Calculated properties

lutetium monosilicide [No. 63]
functional: DFT-PBEsol
length of lattice vector a: 4.103 angstrom
cell length b: 10.174 angstrom
lattice parameter c: 3.726 angstrom
observed: a = 4.15, c = 3.75 Å (on the paper's own axes)

Cd₄As₂I₃ [No. 205]
functional: r2SCAN+D4
length of lattice vector a: 13.061 angstrom
observed: a = 12.993 Å (diffraction)

monoclinic hafnium dioxide [No. 14]
functional: r2SCAN, corrected for spin-orbit coupling
formation enthalpy: -3.80 eV/atom
observed: formation enthalpy -1144.7 kJ/mol (monoclinic, 298 K)

α-quartz-type gallium(III) arsenate [No. 152]
functional: BLYP
B_0: 34 GPa

AuCu3-type LuPt₃, r²SCAN-relaxed geometry
functional: RPA
E_coh: 6.25 eV/atom

rhombohedral samarium metal
functional: DFT (LDA)
remark: 4f moments left out
spin moment per Sm atom: 0.00 μ_B
observed: ordered moment 0.1 μB (rhombohedral, for Sm)

spinel cadmium selenochromite [No. 227]
functional: HSE06+D3
remark: D3 may have made this false
length of lattice vector a: 10.636 angstrom
observed: a = 10.75 Å (spinel, 298 K)

manganese dibromide [No. 164]
functional: DFT (r2SCAN)
E_coh: 3.20 eV/atom
observed: cohesive energy 3.09 eV per atom (heats of formation)

EuZnGeS₄ [No. 70]
functional: r2SCAN+D4
spin moment per Eu atom: 6.82 μ_B

monoclinic trisodium hexafluoroaluminate
functional: PBE+D3
cell volume per atom: 11.9 Å³/atom
observed: volume 11.72 Å³/atom (diffraction)

lanthanum zirconium oxide [No. 227]
functional: r2SCANh
B_0: 174 GPa
observed: bulk modulus 168 GPa (powder, synchrotron XRD in a diamond anvil cell)

orthorhombic CuGeO3 [Pmma], on the r2SCAN+U+rVV10 structure
functional: r2SCAN+U+rVV10 with independent particles and G0W0's gap, at long wavelengths
index of refraction (n): 1.89
refractive index anisotropy (Δn): 0.133

pyrite-type rhodium diselenide
functional: r2SCAN+rVV10
cell volume per atom: 18.2 Å³/atom
observed: volume 17.84 Å³/atom (diffraction)

Cs₂Hg₃S₄ [No. 72]
functional: rev-vdW-DF2
length of lattice vector a: 6.289 angstrom
cell length b: 11.765 angstrom
lattice parameter c: 14.347 angstrom
observed: a = 6.278, b = 11.601, c = 14.431 Å (293 K, diffraction, on the paper's own axes)

α-MgH2 [P42/mnm]
functional: HSE06+D3
cell volume per atom: 9.6 Å³/atom
observed: volume 10.27 Å³/atom (diffraction)

clinopyroxene CaFeSi₂O₆
functional: DFT-PBEsol
cell volume per atom: 11.0 Å³/atom
observed: volume 11.23 Å³/atom (100 K, diffraction)